PBEsol predicts that MgInAlO4 in R3m has a theoretical bandgap energy of 2.57 eV.
WC gives SnS in F-43m a theoretical bandgap energy of 0.00 eV. When SnS (alpha-SnS, orthorhombic Pnma) is measured, the band gap is 1.05 eV.
TPSS predicts that ordered InP0.5As0.5 in P-4m2 (at 4 GPa) has a theoretical bandgap energy of 0.40 eV.
LDA+SOC predicts that LiAuTaBr6 in R3 has a theoretical bandgap energy of 0.00 eV.
PBE0 predicts that Ge2Y2O5 in P-3m1 has a theoretical bandgap energy of 1.87 eV.
HSE06@PBE predicts that InAlO3 in R32 (+3% uniaxial strain along [1-100], other dimensions held) has a theoretical bandgap energy of 3.85 eV.
LDA+U predicts that BiAlO3 in R3m has a theoretical bandgap energy of 2.42 eV.
PBEsol gives Mo2Ti2CN3 in R3m (on the lattice of Zr2Ti2CN3) a theoretical bandgap energy of 0.00 eV.
LDA gives matlockite (PbFCl) in P4/nmm a theoretical bandgap energy of 3.16 eV. As measured, it has a band gap of 5.2 eV (single crystal, reflection spectroscopy).
HSE06 gives a nanosheet of GeSSe (+2.4% uniaxial strain in its plane, at right angles to a shortest lattice vector) (remark: doubtful: the result may owe much to the strain of another method's geometry) a theoretical bandgap energy of 0.45 eV.
LDA gives GaAlPBi in Pm a theoretical bandgap energy of 0.00 eV.
rSCAN gives Sr2NI in R-3m a theoretical bandgap energy of 2.24 eV.
r²SCAN+rVV10 gives AuF2 in Pbca (remark: doubtful) a theoretical bandgap energy of 0.00 eV.
PBE gives ordered In0.25Ga0.75N in Cm a theoretical bandgap energy of 1.03 eV. In experiments on In0.25Ga0.75N (alloy, P63mc), the band gap is 2.55 eV (film, 105 nm, 295 K, optical transmission).
LDA predicts that CaTaO3 in Pm-3m (on the lattice of SrTaO3) has a theoretical bandgap energy of 0.00 eV.
GW (G0W0@PBE) gives RuAsP in Pmn21 (-2.25% uniaxial strain along [001], other dimensions held) a theoretical bandgap energy of 0.86 eV. Experiment gives unstrained RuAsP (phase not stated) an optical gap of 0.8 eV (298 K, approximate, sintered powder, diffuse reflectance).